DFT results

DFT (PBE) gives the magnesium lead tin oxide MgPbSn2O6 (P4/mmm, #123) (remark: doubtful: it includes the strain energy of another functional's geometry) an E_form of -1.39 eV atom⁻¹.

DFT (PBEsol) gives a sheet of GeBi2Te4 (+1% uniaxial strain in its plane, at right angles to a shortest lattice vector, other dimensions held) (remark: doubtful) an ionisation energy of 4.70 eV.

DFT (PBEsol) gives Li2TaNbO6 (R-3) (+1% biaxial strain in the (0001) plane) a me* of 0.60 m0.

r2SCAN+rVV10 gives 1T-NbSe2 (P-3m1) (-1.5% biaxial strain in the (0001) plane, other dimensions held) a lowest zone-center optical phonon frequency (negative if imaginary) of 153.7 cm^-1.

MACE-MPA-0 (machine-learned potential) gives fluorite-type magnesium fluoride a cell volume per atom of 10.2 Å^3/atom. When MgF2 (P42/mnm) is measured, the volume is 10.88 Å³/atom (diffraction).

SevenNet-0 (machine-learned potential) predicts that γ-aluminum hydride (+2% [100] uniaxial strain, lateral dimensions fixed) has an energy difference ΔE with respect to the unstrained lattice of 0.814 meV atom⁻¹ and a tension-positive uniaxial stress of 1.322 GPa.

DFT (PBE) gives intermetallic LaMnCo (Imma, #74) (under biaxial strain of -3% in the (001) plane) a net spin moment of 1.02 μB per atom.

PET-OMat-S (machine-learned potential) gives titanium monosilicide (Cmmm, #65) (under biaxial strain of +1.5% in the (001) plane) a lowest zone-center optical phonon frequency (negative if imaginary) of 146.1 cm^-1.